Task: estimate the DFT (PBEsol) result for orthorhombic Cd5ZnSTe5 [Pmm2].
Answer: volume 31.1 Å³ per atom

Task: estimate the DFT (PBEsol) result for orthorhombic Ni3GeS4 [Pmm2].
Answer: volume 16.3 Å³ per atom

Q: What does DFT (PBEsol) give for tetragonal Ti2CuAl2 [I4mm] (ε_biax = +1% in the (001) plane)?
A: The volume is 14.9 Å³ per atom.

Q: What does AM05 give for monoclinic MoRu2 [C2/m] (ε_[100] = +2%, uniaxial)?
A: The volume is 14.1 Å³ per atom.

Q: What does PET-MAD-S 1.6 (machine-learned potential) give for monoclinic TiSn3S4Te4 [C2] (ε_biax = -1.5% in the (100) plane)?
A: The volume is 27.3 Å³ per atom.

Q: What does DFT (PBEsol) give for Ba4Bi2S [I4/mmm] (at 1.5 GPa)?
A: The volume is 41.2 Å³ per atom.

Task: estimate the r2SCAN meta-GGA result for tetragonal CeLaCd3Pb3 [P-4m2] (ε_biax = -1.2% in the (100) plane).
Answer: volume 26.8 Å³ per atom

Q: What does r2SCAN+D3(BJ)-ATM give for monoclinic CBr3F3Ge [C2/m]?
A: The volume is 24.7 Å³ per atom.

Q: What does PET-OMat-S (machine-learned potential) give for rhombohedral PbGe3Te4 [R3m]?
A: The volume is 31.2 Å³ per atom.

Q: What does DFT (PBEsol) give for tetragonal IrRhNi4Al6 [I4mm]?
A: The volume is 12.3 Å³ per atom.

Q: What does DFT-LDA give for trigonal Cs3ClBr2 [P-3m1]?
A: The volume is 41.7 Å³ per atom.

Task: estimate the DFT (PBEsol) result for monoclinic SnGe5Se12 [C2] (ε_[100] = +1%, uniaxial).
Answer: volume 29.5 Å³ per atom

Task: estimate the r2SCAN meta-GGA result for orthorhombic SrSn3Ti4O12 [Amm2].
Answer: volume 13.3 Å³ per atom

Q: What does r2SCAN+D3(BJ)-ATM give for TaW2SiMo2 [I4/mmm]?
A: The volume is 15.4 Å³ per atom.

Task: estimate the PET-OMAD-S (machine-learned potential) result for monoclinic Ca2NiN2 [C2/m] (ε_[010] = -0.5%, uniaxial).
Answer: volume 14.6 Å³ per atom
Measurements on unstrained Ca2NiN2 (I4/mmm) find a volume of 15.56 Å³/atom (297 K, diffraction).

Q: What does r2SCAN meta-GGA give for rhombohedral MgHg2Be2Te5 [R3m] (at a pressure of 1 GPa)?
A: The volume is 29.2 Å³ per atom.

Q: What does CHGNet 0.3.0 (machine-learned potential) give for rhombohedral ordered MgZr0.5Ti0.5O3 [R3] (ε_biax = +1.2% in the (11-20) plane)?
A: The volume is 11.3 Å³ per atom.

Q: What does DFT-LDA give for In2Se [P63/mmc]?
A: The volume is 26.5 Å³ per atom.

Q: What does SevenNet-0 (machine-learned potential) give for orthorhombic FeIr2Co [Pmmn] (ε_biax = -1% in the (001) plane)?
A: The volume is 12.7 Å³ per atom.

Q: What does r2SCAN meta-GGA give for trigonal Ag8CuIn3 [P3m1]?
A: The volume is 18.8 Å³ per atom.

Q: What does MS0 give for rhombohedral Sc2Y2GaN5 [R-3m]?
A: The volume is 12.3 Å³ per atom.

Q: What does MS-PBEl give for LaAu3Al2 [P6/mmm]?
A: The volume is 19.8 Å³ per atom.

Task: estimate the PET-OMat-S (machine-learned potential) result for orthorhombic SrPdFeP2 [F222].
Answer: volume 18.3 Å³ per atom

Task: estimate the r2SCAN meta-GGA result for trigonal Hg5ZnS2Te4 [P3m1].
Answer: volume 31.1 Å³ per atom

Q: What does DFT (PBEsol) give for tetragonal TiRu5Al4 [P4/mmm] (at a pressure of 10 GPa)?
A: The volume is 12.8 Å³ per atom.

Task: estimate the MACE-MPA-0 (machine-learned potential) result for triclinic Ca4TiN4 [P-1].
Answer: volume 15.9 Å³ per atom
Experiment gives it a volume of 15.77 Å³/atom (diffraction).

Q: What does DFT (PBEsol) give for monoclinic Mg2PbHg9S6Te6 [Cm]?
A: The volume is 30.0 Å³ per atom.

Task: estimate the HSE12+SOC result for tetragonal Mo2Co [I4/mcm].
Answer: volume 13.6 Å³ per atom

Task: estimate the DFT (PBEsol) result for orthorhombic Hf2Zr2CrN5 [Immm] (AFM, alternating (110) planes).
Answer: volume 11.0 Å³ per atom

Task: estimate the PET-OMat-S (machine-learned potential) result for Rb2PdBrCl2I [Amm2].
Answer: volume 38.1 Å³ per atom

Task: estimate the MEAM (force field) result for A15 V3Pt (ε_[111] = -1%, uniaxial).
Answer: volume 14.0 Å³ per atom
As measured, unstrained V3Pt (Pm-3n) has a volume of 13.95 Å³/atom (diffraction).

Task: estimate the optB88-vdW result for cubic Mg6SnSiNF [F-43m] (ε_[111] = -0.8%, uniaxial).
Answer: volume 17.0 Å³ per atom